Simulation summary

DFT-HSE06 predicts that AuTa (No. 129) (+2.4% [100] uniaxial strain, lateral dimensions fixed) has a computed bandgap energy of 0.0 eV.

r²SCAN+D3(BJ) predicts that Sn2NaAgF6 (No. 146) has a computed bandgap energy of 3.4 eV.

DFT (LDA) predicts that CdHg3ZnSe5 (Imm2) (at 4 GPa) has a computed bandgap energy of 0.0 eV.

DFT (LDA) gives BiPbPtO6 (No. 149) (-1.2% equibiaxial strain in (0001)) a computed bandgap energy of 0.0 eV.

DFT (LDA) predicts that NbSiAs (No. 129) (-3% equibiaxial strain in (110)) has a computed bandgap energy of 0.0 eV. As measured, unstrained NbSiAs (P4/nmm) has a band gap of 0 eV (a metal, no gap).

WC gives tin dioxide (No. 4) a computed bandgap energy of 2.1 eV. Experimentally, SnO2 (phase not stated) has a band gap of 3.5 eV (approximate value, undoped n-type).

HISS predicts that NiPdV (No. 187) has a computed bandgap energy of 0.0 eV.

r²SCAN+rVV10 predicts that TeAsI (No. 156) has a computed bandgap energy of 1.2 eV.

DD-RSH-CAM predicts that calcium chloride iodide (No. 12) has a computed bandgap energy of 6.9 eV.

rev-vdW-DF2 gives Nb5Ta (No. 65) (lattice fixed to that of TaMo5) a computed bandgap energy of 0.0 eV.

N12-SX gives ordered Cs0.5Rb0.5AlS2 (No. 5) (under uniaxial strain of -1% in the [010] direction) a computed bandgap energy of 4.6 eV.

HISS+SOC predicts that BaGa2Ge2 (I4/mmm) (on the lattice of BaSn2Ge2) has a computed bandgap energy of 0.0 eV.

DFT-HSE06 predicts that ordered K0.5Na0.5AgSe (No. 164) has a computed bandgap energy of 0.9 eV.

DFT-r2SCAN predicts that BaAgC2 (P4/mmm) has a computed bandgap energy of 0.0 eV.

DFT-PBEsol gives scandium monotelluride (No. 194) (at 3 GPa) a computed bandgap energy of 0.0 eV.

HSE06+D3(BJ) predicts that PtTiSTe3 (No. 6) has a computed bandgap energy of 0.0 eV.

TASK predicts that Mg3SrBaO5 (No. 44) has a computed bandgap energy of 3.4 eV.

DFT-HSE06 predicts that Pt2Ge (No. 139) has a computed bandgap energy of 0.0 eV.

DFT-HSE06 predicts that rock-salt NbC (Fm-3m) (+1.5% uniaxial strain along [111]) has a computed bandgap energy of 0.0 eV. When unstrained NbC (Fm-3m) is measured, the band gap is 0 eV (a metal, no gap).

HISS predicts that Pb2HgSn2S5 (R-3m) has a computed bandgap energy of 0.8 eV.

DFT-HSE06 gives CrTiAg2S4 (No. 10) (lattice fixed to that of Na2TiCrS4) (remark: doubtful) a computed bandgap energy of 0.7 eV.

GW (G0W0@r²SCAN) gives Pb4CdSTe4 (R-3m) (+1.6% biaxial strain in the (0001) plane, other dimensions held) a computed bandgap energy of 1.0 eV.

PBEsol+SOC predicts that In2CuAgAu2 (No. 115) has a computed bandgap energy of 0.0 eV.

HSEsol predicts that AuIrHf4 (No. 123) has a computed bandgap energy of 0.0 eV.

evGW@r²SCAN predicts that CsCl-type SrTe (Pm-3m) has a computed bandgap energy of 1.8 eV. In the lab, SrTe (Fm-3m) shows a smallest direct gap of 3.6 eV (optical spectroscopy).

DFT-HSE06 predicts that cadmium orthosilicate (No. 55) has a computed bandgap energy of 2.7 eV.

DFT-HSE06 gives MgInAlTe4 (I-4) a computed bandgap energy of 2.2 eV.

DFT-HSE06 predicts that PbMg2ZnSeTe3 (Amm2) (on the lattice of HgMg2ZnSeTe3) has a computed bandgap energy of 0.0 eV.

r²SCAN+D3(BJ)+SOC predicts that Bi3SbSe6 (R3m) (remark: doubtful: the gap is so narrow that the bands may be crossed or inverted) has a computed bandgap energy of 0.1 eV.

DD-RSH-CAM predicts that ScGaIn2S6 (Pm) has a computed bandgap energy of 2.9 eV.

HSE12 predicts that HfBi2SrO6 (No. 146) (at 6 GPa) has a computed bandgap energy of 4.5 eV.

HSEsol gives MgPb2ZnSe4 (P-42m) (on the lattice of MgCd2ZnSe4) a computed bandgap energy of 0.3 eV.